According to MACE-MPA-0 (machine-learned potential), gallium niobate [P1, No. 1] (P1 order with 62% unlike pairs) has a ΔE vs. C2/m order of 67.89 meV/atom. At the DFT (PBEsol) level, Cd$_3$Mg$_2$S$_4$Se [Imm2, No. 44] shows an E$_f$ of -0.87 eV atom⁻¹. According to DFT (PBEsol), CdGeMn$_2$O$_6$ [R3, No. 146] has a magnetic moment per atom of 0.20 μB/atom. At the rev-vdW-DF2 level, Ge$_2$S$_3$ [R$\bar{3}$, No. 148] shows a calculated density of 3.889 g/cm3, an avg. NN distance r$_{NN}$ of 2.437 Å, a lattice parameter a of 6.200 Å, a c-axis length of 18.58 Å and an average nearest-neighbor distance at the 3-coordinate S site of 2.457 Å. At the TM level, SbSrZr [I4/mmm, No. 139] (+3.6% biaxial strain in the (001) plane) shows a V/N of 30.2 Å³/atom. According to GW (G0W0 from PBE), silicon has a calculated minimum direct band gap of 3.208 eV. In experiments on it, the smallest direct gap is 3.29 eV (at 300 K, by electroreflectance, on a single crystal). According to DFT-LDA, CoHf$_2$Mg [F$\bar{4}$3m, No. 216] has a V/N of 16.7 Å³/atom. At the DFT (r2SCAN) level, Cd$_2$Cl$_6$Sr [C2/m, No. 12] shows a calculated bandgap of 3.97 eV. According to r²SCAN+rVV10, SrAg3Al2 [P6/mmm] (+3% uniaxial strain along [0001]) (remark: doubtful) has an energy difference ΔE with respect to the unstrained lattice of 5.521 meV/atom. At the DFT (PBEsol) level, GaHg$_2$LiSe$_4$ [I$\bar{4}$, No. 82] shows a c$_{13}$ of 36.98 GPa, a c$_{33}$ of 56.63 GPa, a c$_{44}$ of 19.55 GPa, a Poisson's ratio (Voigt–Reuss–Hill average) of 0.344, an aggregate compressional wave velocity V$_P$ of 3.179 km/s and a v$_t$ (polycrystal) of 1.549 km/s. According to TPSS, Br$_2$O$_6$Sr [C2/c, No. 15] (remark: doubtful) has an electron effective mass m* of 1.33 m_0. At the TM level, O$_4$SeTe [P$\bar{1}$, No. 2] (remark: doubtful: it includes the strain energy of another functional's geometry) shows a ΔE vs. Pmmn order of -33.01 meV/atom.